Computed values

Task: estimate the AM05 result for Ag1 Au1 Sn1 [I4mm] (remark: doubtful: the k-mesh, or the interpolation on it, may be too coarse).
Answer: near-Fermi-level density of states (DOS, window half-width ≈ 0.2 eV) 0.292 states/eV per atom and mean Fermi speed 9.986 10⁵ m/s

Q: What does MACE-MPA-0 (machine-learned potential) give for Ca2 Hf1 Sb4 Ta1 [P2/m]?
A: The bulk modulus B0 is 55 GPa.

When LiInO2 (I41/amd) is measured, the optical gap is 4.0 eV (from a Tauc plot, at an unstated temperature, by diffuse reflectance, on a powder).
Task: estimate the M05 result for LiInO2 [I-42d].
Answer: theoretical band gap 4.2 eV

Q: What does rMS-RPBEl give for fluorite-type PtSn2?
A: The E_form is -0.5 eV/atom.

Q: What does TPSS give for Cu1 Nb1 Ru2 [P4/mmm]?
A: The theoretical band gap is 0.0 eV.

Task: estimate the HSE06 result for B3 N5 Sc2 [I-4m2] (pressure: 2 GPa).
Answer: theoretical band gap 1.2 eV

Task: estimate the PET-OMat-S (machine-learned potential) result for Hf2WPd [P4/mmm] (+1.5% uniaxial strain along [110]).
Answer: energy relative to the unstrained structure 2.001 meV/atom and tension-positive uniaxial stress 2.379 GPa

Task: estimate the optB88-vdW result for In1 La1 Pd2 [R-3m].
Answer: E_form -0.8 eV/atom

Task: estimate the PET-MAD-S 1.6 (machine-learned potential) result for ordered Cs0.5K0.5Se0.5S0.5 [P3m1].
Answer: elastic constant C44 10.67 GPa, Poisson's ratio (Hill) 0.271, longitudinal acoustic velocity (polycrystalline average) 2.986 km/s, vt (polycrystal) 1.673 km/s and θD from elastic constants 165.2 K

Q: What does rVV10 give for ordered ZrS1.5Te0.5 [P3m1] (remark: without LO-TO splitting)?
A: The highest optical phonon frequency at Γ is 314 cm-1.

Task: estimate the r²SCAN result for Y4AuZn2Al [R-3m].
Answer: mean atomic volume 23 Å^3/atom

Q: What does r²SCAN give for K2MgGeSe4 [I-42m] (+3.6% biaxial strain in the (110) plane)?
A: The mean atomic volume is 28 Å^3/atom.

Experimentally, unstrained CuGaSe2 (chalcopyrite, I-42d) has a = 5.618, c = 11.01 Å (298 K) and a density of 5.56 g/cm³.
Task: estimate the HSE06 result for chalcopyrite copper gallium selenide [I-42d] (-1.6% uniaxial deformation along [100]).
Answer: c-axis lattice parameter 11.18 Å, crystal density 5.479 g cm⁻³, mean distance to the closest neighbouring atom 2.428 Å, shortest Se–neighbor distance in the first coordination shell 2.426 Å, distance from selenium to the furthest atom in its first coordination sphere 2.432 Å and mean lateral strain ε_lat 0.586 %

Task: estimate the HSE06+BSE result for Al1 B1 Ga4 N6 [R3] (+2% uniaxial deformation along [0001]).
Answer: index of refraction at 589 nm (excitons included) 2.326

Task: estimate the OFR2 result for Mo4 Nb1 W1 [Cmm2].
Answer: near-Fermi-level density of states (DOS, window half-width ≈ 0.2 eV) 0.501 states/eV per atom

Q: What does r²SCAN give for ordered ZnS0.5Te0.5 [R3m] (under biaxial strain of +3% in the (10-10) plane)?
A: The c-axis lattice parameter is 20.58 Å, the crystal density is 4.853 g cm⁻³, the mean distance to the closest neighbouring atom is 2.436 Å, the shortest Zn–neighbor distance in the first coordination shell is 2.361 Å, the distance from zinc to the furthest atom in its first coordination sphere is 2.694 Å and the strain perpendicular to the (10-10) plane is -2.147 %.

Q: What does PET-OMAD-S (machine-learned potential) give for Ag2HgZrSTe3 [Cm] (remark: without LO-TO splitting)?
A: The highest optical phonon frequency at Γ is 355 cm-1.

Measurements on unstrained MgSe (zincblende, F-43m) find a band gap of 4.0 eV.
Q: What does SCAN0 give for zinc-blende magnesium selenide [F-43m] (under +3.6% shear between [001] and [110])?
A: The theoretical band gap is 4.5 eV.

Task: estimate the PBEsol result for ordered SrLaAgSe2.5S0.5 [C2/m].
Answer: mean atomic volume 26 Å^3/atom

Q: What does AM05 give for Br1 Ca1 N1 Sr1 [R-3m]?
A: The mean atomic volume is 22 Å^3/atom.

Q: What does r²SCAN give for wolframite-type InVO4 [P2/c] (-1.5% biaxial strain in the (100) plane)?
A: The distance from indium to the furthest atom in its first coordination sphere is 2.293 Å and the strain perpendicular to the (100) plane is 1.406 %.

Q: What does PBEsol give for Ba1 O8 S1 Se1 Sr1 [P3m1] (under biaxial strain of -0.5% in the (10-10) plane)?
A: The mean atomic volume is 18 Å^3/atom.

Measurements on V2O3 (R-3c) find a volume of 9.91 Å³/atom (diffraction).
Q: What does r²SCAN give for corundum-type V2O3 [R-3c]?
A: The mean atomic volume is 10 Å^3/atom.

Q: What does MS-PBEl give for Ga1 Ir2 V1 [Fm-3m]?
A: The E_form is -0.4 eV/atom.